With r²SCAN0, we obtain for InNd₄SbS₉ in P4₃2₁2, #96 (on the r2SCAN structure) (remark: 4f levels left out) a calculated least direct gap of 4.07 eV.
Calculations on tetragonal barium metatitanate with HSE yield a calculated least direct gap of 3.90 eV. Experiment gives it a smallest direct gap of 3.05 eV (tetragonal, single crystal, 298 K, from k^2 extrapolation, optical absorption edge).
With B3LYP, we obtain for In₂Li₂SiSe₆ in Cc, #9 (on the r2SCAN+rVV10 structure) a calculated least direct gap of 2.79 eV. In the lab, it shows a band gap of 2.54 eV (powder).
Calculations on Pb₇O₇BBr₃ in C2/c, #15 with HSE yield a calculated least direct gap of 3.00 eV.
With HISS, we obtain for Bi2WO6 in Pca21 (on the r2SCAN structure) a calculated least direct gap of 3.85 eV.
With r²SCAN+D3, we obtain for Mg₃SrSiN₄ in I4₁/a, #88 a calculated least direct gap of 3.60 eV.
With HSE, we obtain for kyawthuite (bismuth antimonate) a calculated least direct gap of 4.39 eV.
With optB88-vdW, we obtain for gillespite (FeBaSi₄O₁₀) a calculated least direct gap of 1.29 eV.
Calculations on BaLiB₉O₁₅ in R3̄c, #167 with r²SCAN+D4 yield a calculated least direct gap of 6.25 eV.
Calculations on BiBa₆B₃S₁₂ in P2₁/c, #14 (on the r2SCAN+rVV10 structure) with G0W0@r²SCAN, plus r²SCAN's shift by spin-orbit coupling yield a calculated least direct gap of 3.69 eV.
Calculations on BiAgP₂S₆ in P1̄, #2 with HSE06, corrected for spin-orbit coupling (remark: it relaxed far from the starting structure) yield a calculated least direct gap of 1.94 eV. Experiment gives BiAgP2S6 (P-1) a band gap of 1.7 eV (powder, 295 K, diffuse reflectance).
With DD-RSH-CAM with spin-orbit coupling, we obtain for claudetite (arsenious oxide) (on the r2SCAN+rVV10 structure) a calculated least direct gap of 6.44 eV. Experiment gives it a band gap of 4.0 eV (monoclinic).
Calculations on Ba3Gd2P4S16 in Pbcn with r²SCAN yield a calculated least direct gap of 2.45 eV.
With PBE0, we obtain for Bi₂Ba₃TeO₉ in P3̄c1, #165 (on the r2SCAN structure) a calculated least direct gap of 3.95 eV.
Calculations on alpha-germanium(II) sulfide with revTPSS yield a calculated least direct gap of 1.14 eV. As measured, GeS (Pnma) has a smallest direct gap of 1.59 eV (single crystal, 295 K, photoreflectance).
With LAK, we obtain for disodium hexatitanate (Na₂Ti₆O₁₃) in C2/m, #12 a calculated least direct gap of 3.51 eV. When it is measured, the band gap is 3.5 eV (powder).